{"formula": "C24H22N2O4", "sg": "P-1, no. 2", "xc": "rVV10", "remark": "doubtful: two programs disagree under rVV10", "cell volume per atom [Å^3/atom]": 9.0, "experimental value": "volume = 9.49 Å³/atom (293 K, diffraction)"}
{"formula": "KNp2Te6", "sg": "Immm, no. 71", "xc": "DFT-r2SCAN", "cell volume per atom [Å^3/atom]": 35.6}
{"formula": "Cu3AgGa2Al2Te8", "sg": "C2, no. 5", "case": "+1.6% (001) biaxial strain", "xc": "DFT-r2SCAN", "cell volume per atom [Å^3/atom]": 28.7}
{"formula": "Ba2HfS4", "sg": "Pbam, no. 55", "xc": "PET-OMAD-S (machine-learned potential)", "cell volume per atom [Å^3/atom]": 26.7}
{"formula": "HgZn2Cd2STe4", "sg": "P1", "xc": "SevenNet-0 (machine-learned potential)", "cell volume per atom [Å^3/atom]": 31.4}
{"formula": "Fe6IrSi", "sg": "R-3m, no. 166", "xc": "PET-OMat-S (machine-learned potential)", "cell volume per atom [Å^3/atom]": 11.9}
{"formula": "C14H16N2O6", "sg": "P-1, no. 2", "case": "pressure: 4 GPa", "xc": "PET-MAD-S 1.6+D3(BJ) (machine-learned potential)", "cell volume per atom [Å^3/atom]": 7.2}
{"formula": "MgIn3", "sg": "Pm-3m, no. 221", "xc": "DFT-r2SCAN", "cell volume per atom [Å^3/atom]": 24.3}
{"formula": "Ru8Ag", "sg": "I4/mmm, no. 139", "xc": "DFT-PBEsol", "cell volume per atom [Å^3/atom]": 14.1}
{"formula": "YCoIn", "sg": "C2/m, no. 12", "xc": "DFT-HSE06", "remark": "doubtful: it relaxed to a cell whose proportions differ from the given one's by over 8%", "cell volume per atom [Å^3/atom]": 20.3}
{"formula": "Y5NiS4", "sg": "I4/m, no. 87", "xc": "DFT-r2SCAN", "cell volume per atom [Å^3/atom]": 21.5}
{"formula": "HfTaV2O6", "sg": "R3", "case": "at 15 GPa", "xc": "DFT-PBEsol", "cell volume per atom [Å^3/atom]": 10.2}
{"formula": "YInMn2O7", "sg": "Imma", "xc": "DFT-PBEsol", "cell volume per atom [Å^3/atom]": 10.6}
{"formula": "Be2Zn5S7", "sg": "R3m, no. 160", "case": "+2% (0001) biaxial strain", "xc": "PET-MAD-S 1.6 (machine-learned potential)", "cell volume per atom [Å^3/atom]": 18.7}
{"formula": "CuCPS", "sg": "Cm, no. 8", "xc": "DFT-PBEsol", "cell volume per atom [Å^3/atom]": 18.0}
{"formula": "ScHfN", "sg": "P-6m2, no. 187", "xc": "OFR2", "cell volume per atom [Å^3/atom]": 15.2}
{"formula": "HgMg4S5", "sg": "I-4, no. 82", "case": "uniaxial strain ∥ [110]: +4.5%", "xc": "DFT-HSE06", "cell volume per atom [Å^3/atom]": 23.5}
{"formula": "PbZn3Se4", "sg": "R3m, no. 160", "xc": "DFT-r2SCAN", "cell volume per atom [Å^3/atom]": 26.0}
{"formula": "MgCu2Zn3Si2", "sg": "P3m1", "xc": "DFT-PBEsol", "cell volume per atom [Å^3/atom]": 14.9}
{"formula": "orthorhombic tridymite (SiO2)", "sg": "C2221, no. 20", "xc": "DFT-r2SCAN", "cell volume per atom [Å^3/atom]": 14.9, "experimental value": "volume = 15.08 Å³/atom (diffraction)"}
{"formula": "CrGe2", "sg": "P6222, no. 180", "xc": "DFT-PBEsol", "cell volume per atom [Å^3/atom]": 13.5}
{"formula": "TaNb3Co2Si4", "sg": "C2, no. 5", "xc": "optB86b-vdW", "cell volume per atom [Å^3/atom]": 14.1}
{"formula": "BiSbO4", "sg": "Cmmm, no. 65", "xc": "SCAN", "cell volume per atom [Å^3/atom]": 14.2, "experimental value": "BiSbO4 (C2/c): volume = 12.86 Å³/atom (293 K, diffraction)"}
{"formula": "BaFe4O7", "sg": "P63/m, no. 176", "case": "uniaxial strain ∥ [1-100]: +1.5%", "xc": "DFT-PBEsol", "remark": "not the ground state; doubtful", "cell volume per atom [Å^3/atom]": 12.2, "experimental value": "unstrained BaFe4O7 (P63/m): volume = 13.27 Å³/atom (diffraction)"}